Calculated properties

compound	space group	case	measured	method	remark	result
CrN	I4/mmm	-	CrN (orthorhombic, Pnma): ordered moment = 2.4 μB (for Cr)	GGA-PBEsol	-	density of states within about 0.4 eV of the Fermi level 0.794 states/eV per atom; largest spin moment on one atom 1.957 μB
BaZnGa intermetallic	C2/m	-	-	HSE	doubtful: it relaxed to a cell whose proportions differ from the given one's by over 8%	formation energy -0.3 eV per atom
Y2In2GaN5	R-3m	-1.5% biaxial strain in the (10-10) plane	-	r2SCANh	-	theoretical smallest direct gap 2.580 eV; energy relative to the unstrained cell 5.694 meV/atom; mean in-plane stress, positive in tension -5.048 GPa
La2Cr2O3S2	I4/mmm	-	-	GGA-PBEsol	not the ground state; doubtful: the cells may be in different spin or electronic states, so their differences needn't come from the stated change	volume 15 Å³ per atom
Mn2OsSi (manganese osmium silicide)	Pmmm	biaxially strained by +2.4% in the (100) plane, cell otherwise fixed	-	GGA-PBEsol	doubtful	lowest optical phonon at the zone centre (negative if imaginary) 118.5 cm⁻¹
BaMgO2 (barium magnesium oxide)	P3121	-	-	HSE	-	theoretical band gap 4.8 eV
CuNbO3	C2/m	+3% biaxial strain in the (100) plane	unstrained CuNbO3 (C2/m): volume = 13.54 Å³/atom (diffraction)	r2SCAN+D3(BJ)-ATM	-	volume 14 Å³ per atom
ruthenium(III) oxide	R-3c	-	-	SCAN+rVV10	-	theoretical band gap 0.0 eV
Sc4Pt3 intermetallic	R-3m	-	-	LDA	-	theoretical band gap 0.0 eV
Sn3H12GaN	R3m	-	-	rVV10	-	theoretical band gap 3.2 eV
W3MoCo2 intermetallic	Fmm2	-	-	GGA-PBEsol	-	lowest optical phonon at the zone centre (negative if imaginary) 62.52 cm⁻¹; electron-phonon coupling constant λ 0.786; electrons' mean free path at 300 K 1.922 nm
ClILi2	I-42d	-3% (001) biaxial strain	-	r²SCAN	-	static dielectric constant 5
Al3BaGaO8Sr	P3	-	-	r2SCAN+D4	-	formation energy -3.1 eV per atom
Lu2SnSe (lutetium tin selenide)	R-3m	-	-	r²SCAN	-	lowest optical phonon at the zone centre (negative if imaginary) 84.67 cm⁻¹
MgIr2In intermetallic	P4/mmm	-	-	GGA-PBEsol	-	phonon-limited resistivity at 300 K 4 μΩ cm
Hf3ScTi4P4 (hafnium scandium titanium phosphide)	I4mm	-	-	r2SCAN+SOC	-	formation energy -1.2 eV per atom
SrZn2InSi (strontium zinc indium silicide)	I4mm	-	-	GGA-PBEsol	-	density of states within about 0.2 eV of the Fermi level 0.223 states/eV per atom; shear modulus (Hill average) 38.67 GPa; Young's modulus (Hill average) 95.72 GPa; elastic constant C11 102.3 GPa; elastic constant C12 36.79 GPa; elastic constant C13 37.01 GPa
SrAg5 intermetallic	P6/mmm	-	-	LDA	-	lowest optical phonon at the zone centre (negative if imaginary) 48.93 cm⁻¹
spinel cadmium indate	Fd-3m	-2% (110) biaxial strain	-	HSE	-	theoretical smallest direct gap 2.662 eV
CaPdZnGa	R3m	-	-	GGA-PBEsol	-	volume 20 Å³ per atom
CGe2Si6Sn	Cm	-	-	GFN1-xTB (tight binding)	doubtful: the gap is so narrow that the bands may be inverted	electron effective mass 0.51 electron masses
AgGa2LiSe3Te	P1	using the LiAgAl2Se3Te cell parameters	-	r²SCAN	without LO-TO splitting	highest zone-center phonon 330 cm⁻¹
MnGaGe (manganese gallium germanide)	P4/nmm	uniaxial [100] strain of -1.6%	-	GGA-PBEsol	without LO-TO splitting	highest zone-center phonon 280 cm⁻¹
trigonal selenium	P3121	[0001], [1-100] shear strain component = +3.38%	-	PET-MAD-S 1.6+D3(BJ) (machine-learned potential)	-	lowest optical phonon at the zone centre (negative if imaginary) 94.10 cm⁻¹